Simulation summary

Cd2Cs2Te3 in P41212 was studied in HSE06 hybrid DFT, where its computed E_g equals 1.50 eV.

Within r2SCAN meta-GGA, ordered Mg0.5Zn0.5F2 in Cmmm is found to have a theoretical density of 4.09 g cm⁻³, a signed distance to the hull of all other phases (positive above) of 2 meV/atom and a cohesive energy of the solid of 4.33 eV per atom.

ordered ZnTe0.5S0.5 in I-42d was studied in r2SCAN meta-GGA, where its E_form equals -0.74 eV per atom.

Within r2SCAN meta-GGA, Cs2GaO2 in Ibam is found to have an atomic volume of 50.1 Å³ per atom.

Br4Cl2H8Mg2O8Zn3 in P-1 was studied in r²SCAN+rVV10, where its theoretical density equals 3.38 g cm⁻³, its signed distance to the hull of all other phases (positive above) equals 2 meV/atom and its cohesive energy of the solid equals 3.54 eV per atom.

Within Eliashberg theory (on r²SCAN's linear response, with PBEsol's spin-orbit correction), WRu3 in P63/mmc is found to have a clean-limit coherence length (r2SCAN, with any SOC correction) of 27 nm, a product λ⟨ω²⟩ of EPC constant and mean square phonon frequency in r2SCAN, with any SOC correction of 336 meV² and a logarithmic average phonon frequency ω_log of 17.7 meV.

Within DFT (PBEsol), the GeTe2(11-20) surface in P-3m1 is found to have a workfunction of 4.55 eV.

Within r²SCAN+rVV10, Ba5O12SrTe2 in I41/a is found to have a net spin moment of 0.00 μ_B/atom.

Se2Sn in I-42d (temperature: 900, bands: hse06, carriers: holes, doping: 19) was studied in AMSET without the carriers' screening of phonons (r²SCAN's bands fitted to HSE06's, with spin-orbit coupling), where its AMSET thermopower at 900 K for 10¹⁹ cm⁻³ hole doping equals 526 μV K⁻¹, its p-type PF_max (AMSET, 900 K) equals 4.0 μW/(cm K²), its maximum p-type power factor along the best axis at 900 K from AMSET equals 4.1 μW/(cm K²), its AMSET peak σS² along the most favorable axis divided by σS² along the least favorable axis at equal p-type doping and 900 K equals 1.1 and its p-type zT_max at 900 K for an assumed κ_lat equals 0.31.

Within r²SCAN+rVV10, the Cs2Ge2HfO6(01-18) surface in R-3m is found to have an E_surf of 0.94 J/m2.

ramsdellite O2Ti was studied in B3LYP, where its computed smallest direct band-gap energy E_g,dir equals 4.49 eV, its theoretical density equals 3.78 g cm⁻³ and its signed distance to the hull of all other phases (positive above) equals 75 meV/atom. Experimentally, it has a density of 3.87 g/cm³ (O2Ti-R (ramsdellite)). Experimentally, O2Ti (anatase, I41/amd) has a smallest direct gap of 3.98 eV (experiment quoted from earlier work).

Within Meep, on r²SCAN+rVV10, In2IrPd in P4/mmm is found to have a contrast for dense lines and spaces on the mask of 96.4 % and a mask's best-focus shift between two pitches of 5.6 nm.

Within HSEsol, Mg2ZnN2 in I4/mmm is found to have a computed smallest direct band-gap energy E_g,dir of 3.29 eV, a theoretical density of 3.01 g cm⁻³ and a signed distance to the hull of all other phases (positive above) of 10 meV/atom.

Within r²SCAN+rVV10, Br7I3Li2O8W4 in P-1 (temperature: 300) is found to have a lattice contribution to the thermal conductivity at room temperature, maximized over direction (Boltzmann equation, r2SCAN functional) of 3.95 W/(m K), a r2SCAN-BTE orientationally averaged lattice thermal conductivity at room temperature in the isotopically pure limit of 2.23 W/(m K), a fractional four-phonon contribution to the inverse lifetime of heat-carrying phonons at room temperature from Boltzmann transport theory at the r2SCAN level of 19.0 % and a Λ at κ_cum/κ_L = 0.5 (r2SCAN phonon BTE, 300 K) of 5.6 nm.

Within DFT (PBEsol), Ca2N4Sc3 in R-3m is found to have a modulus of rigidity (G) of 35 GPa and an elastic modulus of 94 GPa.

PtRh3Sb4YZr3 in R3m was studied in r2SCAN meta-GGA, where its atomic volume equals 21.5 Å³ per atom.

Within DD-r²SCANH with spin-orbit coupling, BiK3Te3 in P213 is found to have a computed E_g of 2.16 eV.

Be2HP in P21/m was studied in TASK, where its computed E_g,dir^TASK − E_g,fund^TASK equals 0.00 eV.

Within r2SCAN meta-GGA, Fe6HfSb5Ta4 in I-4 is found to have an E_form of -0.13 eV per atom.

Hf2BeGeTe in P-6m2 was studied in r²SCAN+rVV10, where its modulus of rigidity (G) equals 86 GPa and its elastic modulus equals 210 GPa.

Within HSE06 hybrid DFT, Ag3NO3Se in R3c is found to have a net spin moment of 0.00 μ_B/atom.

Within r2SCAN meta-GGA, AlAs6Ba11Sb3 in Iba2 is found to have a net spin moment of 0.00 μ_B/atom.

LiMg6AlO8 in Fm-3m was studied in r²SCAN+rVV10, where its net spin moment equals 0.00 μ_B/atom.

Within r²SCAN+rVV10, AgCdHgInS4 in I-4 is found to have a theoretical density of 5.57 g cm⁻³, a signed distance to the hull of all other phases (positive above) of 20 meV/atom and a cohesive energy of the solid of 3.04 eV per atom.

TiTeSe2O8 in Ibca was studied in DD-RSH-CAM with spin-orbit coupling, where its computed E_g equals 4.94 eV.

Within Ziman's formula (on r²SCAN's electron-phonon coupling, with PBEsol's spin-orbit correction), GeHfIr4Sb3Ti3 in R3m (spin-orbit: if heavy) is found to have a phonon-limited TCR at room temperature (r2SCAN, including any SOC correction) of 0.372 % per K.

Within r2SCAN meta-GGA, HfSiTe in P4/nmm is found to have a net spin moment of 0.00 μ_B/atom.

Cl6InKTh in P-6 was studied in r²SCAN+rVV10, where its theoretical density equals 4.22 g cm⁻³, its signed distance to the hull of all other phases (positive above) equals 9 meV/atom and its cohesive energy of the solid equals 4.15 eV per atom.

Within r2SCAN meta-GGA, Al6O19P4 in C2 is found to have an E_form of -2.90 eV per atom.

Within r2SCAN meta-GGA, Mo2SiTc in P42/mmc is found to have an E_form of -0.28 eV per atom.

HfO6Sn2Ti in R-3 was studied in r2SCAN meta-GGA, where its theoretical density equals 7.09 g cm⁻³ and its cohesive energy of the solid equals 5.95 eV per atom.

CuGaInPSe2 in Imm2 was studied in r²SCAN+rVV10, where its modulus of rigidity (G) equals 31 GPa and its elastic modulus equals 81 GPa.